Calculated properties

LiPd3NbTe4 in P-43m by DFT-PBE → calculated band gap 0.00 eV
CaNi3Pd2 in P6/mmm by DFT (r2SCAN) → net magnetic moment μ 0.38 μB/atom
monoclinic BiCdO2Br in P2_1/m by DFT (r2SCAN) → net magnetic moment μ 0.00 μB/atom
Eu2Si2O7 in C2/m by the Hubbard-I limit (on PBEsol, with multiplets scaled to measurement) → valency of the f-element ion within the Hubbard-I approximation 3, Hubbard-I excitation energy for fⁿ → fⁿ⁺¹ + valence-band hole 3.4 eV
rhombohedral La2Ir7 in R-3m by DFT (r2SCAN) → cell volume per atom 18.3 Å3/atom
rhombohedral NaSbSe2 in R-3m by DFT (r2SCAN) → E_f -0.72 eV atom⁻¹
trigonal Tl2LuYO4 in P3m1 by r²SCAN+rVV10 → calculated band gap 2.00 eV
monoclinic double perovskite Sr2ScNbO6 by DFT (r2SCAN) → net magnetic moment μ 0.00 μB/atom